Calculated properties

Calculations on Cd2STe (space group Pmn21) (at 0.5 GPa) with Stillinger-Weber (force field) (remark: without LO-TO splitting) yield a top zone-centre optical mode of 361 cm^-1.
With MACE-MPA-0 (machine-learned potential), we obtain for Mg2Hf2AsP3 (space group Pm) (at p = 6 GPa) an average volume per atom of 18 Å3/atom.
Calculations on Ba2BiNbO6 (space group R-3) ((0001) in-plane biaxial strain of +1%) with PBEsol yield a minimum optical phonon frequency ω_min at the Γ point (imaginary modes negative) of 47.13 cm^-1, an average high-frequency dielectric constant of 6.081, a zero-frequency electronic refractive index (directional average) of 2.466 and an extraordinary minus ordinary refractive index of -0.032.
Calculations on zinc-blende SiGe (space group F-43m) (+0.75% uniaxial strain along [110]) with PBEsol yield an average volume per atom of 21 Å3/atom.
Calculations on Sc2Mn2CoNi3 (space group Fmmm) with HSE06 yield a minimum optical phonon frequency ω_min at the Γ point (imaginary modes negative) of 102.5 cm^-1.
With PBEsol, we obtain for TaSe2 (space group P63/mmc) an average volume per atom of 24 Å3/atom. As measured, TaSe2 (P63/mmc) has a volume of 21.58 Å³/atom (diffraction).
Calculations on NaLiTe (space group Pnma) with r2SCAN yield an enthalpy of formation of -1.2 eV/atom.
Calculations on AgTeF6 (space group Fm-3m) (+1.6% biaxial strain in the (111) plane) with PET-MAD-S 1.6 (machine-learned potential) yield a minimum optical phonon frequency ω_min at the Γ point (imaginary modes negative) of 33.07 cm^-1.
With vdW-DF3-opt1, we obtain for BaCaAs2 (space group P-6m2) (remark: without LO-TO splitting) a top zone-centre optical mode of 220 cm^-1.
Calculations on Ba2ZnO3 (space group Immm) with LDA (remark: doubtful: it includes the strain energy of another functional's geometry) yield an enthalpy of formation of -2.4 eV/atom.
With r2SCAN, we obtain for rutile germanium dioxide (uniaxial ε_[110] = +2%, ε⊥ = 0) a minimum optical phonon frequency ω_min at the Γ point (imaginary modes negative) of 173.1 cm^-1, an average high-frequency dielectric constant of 4.069 and a zero-frequency electronic refractive index (directional average) of 2.017. Experimentally, unstrained GeO2 (P42/mnm) has an electronic permittivity of 4.1 (in the basal plane). Experimentally, unstrained GeO2 (tetragonal, rutile, P42/mnm) has a refractive index of 2.05.
With HSE06, we obtain for YMn2Al2C (space group P4/mmm) (remark: doubtful: the cell isn't fully relaxed) an average volume per atom of 15 Å3/atom.